Calculations on an AlGaO3(0001) slab (#148) (17.9 Å thick film) with DFT (PBE) yield a calculated smallest direct gap of 3.533 eV. Experiment gives AlGaO3 (alloy, R-3c) a band gap of 6.45 eV (film, XPS energy-loss onset).

With DFT (PBE), we obtain for a RbO(100) slab (#71) (12.5 Å thick film) a calculated smallest direct gap of 0.905 eV.

Calculations on a two-dimensional crystal of Sb2SeTe2 (#6) (1-layer-thick film) with PBE+D3(BJ) yield a calculated smallest direct gap of 0.880 eV. Experiment gives bulk Sb2SeTe2 (alloy, R-3m) a band gap of 0.38 eV (4.2 K, infrared transmission).

With HSE06@PBE, we obtain for the (11-20) surface of InAlPSb (R3m) (8.5 Å film) a calculated smallest direct gap of 1.723 eV.

With r2SCAN meta-GGA, we obtain for Pb3MgO4 (#107) a calculated smallest direct gap of 2.591 eV.

Calculations on a B4N2PAs(11-20) slab (#156) (5.9 Å thick film) with DFT (PBE) (remark: doubtful: the cells may differ in a second way, such as a distortion that only some of them made, so their differences needn't come from the stated change) yield a calculated smallest direct gap of 1.323 eV.

Calculations on a trigonal YOF(0001) slab (18.8 Å thick film) with HSE06@PBE yield a calculated smallest direct gap of 6.610 eV. Experiment gives bulk YOF (R-3m) a band gap of 7.2 eV (powder).

Calculations on Zn2CdS2Se (#119) with HSE06@PBE yield a calculated smallest direct gap of 2.300 eV.